Crystal & Space group & System & Theory & Remark & Result & measured \\
\hline
MnPdPtCo & P4mm & - & LDA & - & density of states within about 0.2 eV of the Fermi level 1.487 states/eV per atom; mean Fermi velocity 2.124 10⁵ m/s; spin polarisation near the Fermi level -16.22 %; largest spin moment on one atom 3.033 μB & - \\
cubic perovskite CsSnF$_{3}$ & - & - & PBEsol & - & formation energy -2.45 eV per atom & - \\
Al$_{3}$B$_{3}$N$_{5}$As & Cm & - & PBEsol & - & density 3.413 g/cm³; mean distance to the nearest neighbour 1.642 Å; lattice constant a 12.44 Å; lattice constant b 3.051 Å; lattice constant c 7.098 Å; β of the conventional cell 111.1 ° & - \\
HfW$_{2}$N$_{3}$ & P$\bar{3}$m1 & - & AM05 & - & volume 10.3 Å³ per atom & - \\
TiMo$_{2}$ReTe$_{8}$ & P$\bar{6}$m2 & under 1 GPa pressure & rev-vdW-DF2 & - & lattice constant a 3.597 Å; lattice constant c 27.21 Å; density 7.879 g/cm³; mean distance to the nearest neighbour 2.736 Å; shortest distance from Mo to its first shell of neighbours 2.740 Å; longest distance from Mo to its first shell of neighbours 2.750 Å & - \\
MgAl & R$\bar{3}$m & +1% [1$\bar{1}$00] uniaxial strain & PET-OMat-S (machine-learned potential) & - & volume 19.6 Å³ per atom & - \\
ordered Zr$_{0.5}$Ti$_{0.5}$S$_{2}$ & P2$_{1}$/m & - & r2SCAN & - & computed band gap 0.76 eV & - \\
La$_{2}$MoN$_{2}$O$_{2}$ & P$\bar{6}$m2 & under 3 GPa pressure & PBEsol & - & volume 14.5 Å³ per atom & - \\
PbSiC$_{2}$ & R3m & - & SevenNet-l3i5 (machine-learned potential) & - & volume 14.1 Å³ per atom & - \\
Sn$_{2}$C & I4$_{1}$/amd & - & PBE+D3(BJ) & - & volume 18.4 Å³ per atom & - \\
HgMnSi & F-43m & - & PBEsol & not the ground state & density of states within about 0.2 eV of the Fermi level 0.480 states/eV per atom; mean Fermi velocity 5.396 10⁵ m/s; spin polarisation near the Fermi level -36.53 %; largest spin moment on one atom 3.969 μB & - \\
Fe$_{2}$Co$_{3}$Ni$_{3}$ & P$\bar{4}$m2 & - & PET-OMat-S (machine-learned potential) & without LO-TO splitting & highest zone-center phonon frequency 274 cm⁻¹ & - \\
w-BN & P63mc & -1% biaxial strain in the (10-10) plane & PBE & - & computed smallest direct gap 8.212 eV & BN (hexagonal layered, P63/mmc): smallest direct gap 6.36 eV (film, 300 K, photocurrent excitation spectroscopy) \\
spinel CdCr$_{2}$O$_{4}$ & - & spin-polarized, FM & r2SCAN & - & lattice constant a 8.637 Å; density 5.782 g/cm³; mean distance to the nearest neighbour 2.030 Å & CdCr2O4 (cubic, Fd-3m): density 5.79 g/cm³ (290 K); CdCr2O4 (spinel, Fd-3m): a = 8.596 Å \\
Sc$_{3}$C$_{2}$I & P$\bar{3}$m1 & at the lattice parameters of Y$_{3}$C$_{2}$I & PBE & - & mean distance to the nearest neighbour 2.594 Å; mean distance from the Sc site to its first shell of neighbours 2.495 Å & - \\
SnSi3 & R3m & - & AM05 & without LO-TO splitting & highest zone-center phonon frequency 471 cm⁻¹ & - \\
AuLi & P6$_{3}$/mmc & - & LDA & - & volume 17.0 Å³ per atom & - \\
rock-salt ZrN & Fm$\bar{3}$m & ε$_{biax}$ = +4.5% in the (110) plane & LDA & - & computed band gap 0.00 eV & unstrained ZrN (NaCl type, Fm-3m): band gap 0 eV (a metal, no gap) \\
CoAgSn2 & Pmn21 & - & MACE-MPA-0 (machine-learned potential) & - & volume 20.1 Å³ per atom & - \\
Sb$_{2}$Se$_{2}$Te & R3m & ε$_{biax}$ = -1% in the (0001) plane & r2SCAN+rVV10 & - & computed band gap 0.34 eV & - \\
ordered CdSe$_{0.25}$Te$_{0.75}$ & P3m1 & ε$_{biax}$ = -2% in the (0001) plane & PBE & - & energy relative to the unstrained cell 5.969 meV/atom; mean in-plane stress, positive in tension -1.383 GPa & - \\
Na$_{2}$Cu$_{4}$S$_{3}$ & C2/m & - & PBEsol & - & volume 16.0 Å³ per atom & volume 16.50 Å³/atom (diffraction) \\
In$_{3}$PSb$_{2}$ & I4/mmm & +1.6% [100] uniaxial strain & revPBE & - & density of states within about 0.2 eV of the Fermi level 0.589 states/eV per atom & - \\
Ba$_{2}$ZrNbO$_{6}$ & P4/mmm & - & MACE-MPA-0 (machine-learned potential) & - & volume 14.9 Å³ per atom & - \\
Hf$_{2}$CSe$_{2}$ & I4/mmm & - & r2SCAN+D3(BJ) & doubtful & density of states within about 0.2 eV of the Fermi level 0.061 states/eV per atom & - \\
HgPSe$_{3}$ & C2/m & ε$_{biax}$ = +1% in the (001) plane & PET-MAD-S 1.6+D3(BJ) (machine-learned potential) & - & energy relative to the unstrained cell 1.271 meV/atom; mean in-plane stress, positive in tension 0.801 GPa & - \\
Na$_{2}$MnSnTe$_{4}$ & Cm & - & PBE & - & density of states within about 0.2 eV of the Fermi level 0.438 states/eV per atom; spin polarisation near the Fermi level 33.14 %; largest spin moment on one atom 3.619 μB & - \\
W & - & - & SCAN & - & density of states within about 0.2 eV of the Fermi level 0.407 states/eV per atom; mean Fermi velocity 8.799 10⁵ m/s & - \\
AlB$_{4}$N$_{4}$P & R3m & ε$_{biax}$ = -0.75% in the (0001) plane & PBE & - & density of states within about 0.2 eV of the Fermi level 0.056 states/eV per atom; energy relative to the unstrained cell 1.722 meV/atom; mean in-plane stress, positive in tension -4.029 GPa & - \\
Cd$_{2}$HgF$_{6}$ & P$\bar{3}$m1 & - & WC & - & volume 13.4 Å³ per atom & - \\
Au3TaSe3S & R3m & - & PBE & - & bulk modulus 31 GPa & - \\
Ba2SnTiO6 & Fm-3m & - & PBE & - & volume 13.9 Å³ per atom & - \\